Simulation summary

| Compound | Space group | measured | Theory | Volume per atom [Å³/atom] |
|---|---|---|---|---|
| CdO₆Sn₂Zn | R3, no. 146 | - | DFT (r2SCAN) | 11.9 |
| GaO₆SbSr₂ | I4/m, no. 87 | - | DFT (r2SCAN) | 12.2 |
| AsFe₁₆GeRb₄Te₁₄ | Cm, no. 8 | - | DFT (r2SCAN) | 26.5 |
| O₄ScV | C2/m, no. 12 | O4ScV (I41/amd): volume 11.79 Å³/atom (296 K, diffraction) | DFT (r2SCAN) | 13.2 |
| Co₃O₄ | C2/m, no. 12 | Co3O4 (Fd-3m): volume 9.43 Å³/atom (301 K, diffraction) | r2SCAN+U+rVV10 | 11.2 |
| Pt2AuAl | P4/nmm | - | DFT (r2SCAN) | 15.3 |
| Al₃Bi₆Cs₂Hf₁₅ | P3̄m1, no. 164 | - | r2SCAN+rVV10 | 25.8 |
| LaO₇SbSnSr | Imma, no. 74 | - | DFT (r2SCAN) | 13.8 |
| AgSc₂Zn | P4/mmm, no. 123 | - | DFT (r2SCAN) | 19.2 |
| Cu₁₅Ga₁₅Te₃₂YbZn | P1, no. 1 | - | HSEsol | 27.4 |
| Ga₂Lu₂OS₆Sr | P312, no. 149 | - | r2SCAN+rVV10 | 23.6 |
| Ba₃NbO₁₃Sc₄Sr₂ | P4/mmm, no. 123 | - | DFT (r2SCAN) | 14.6 |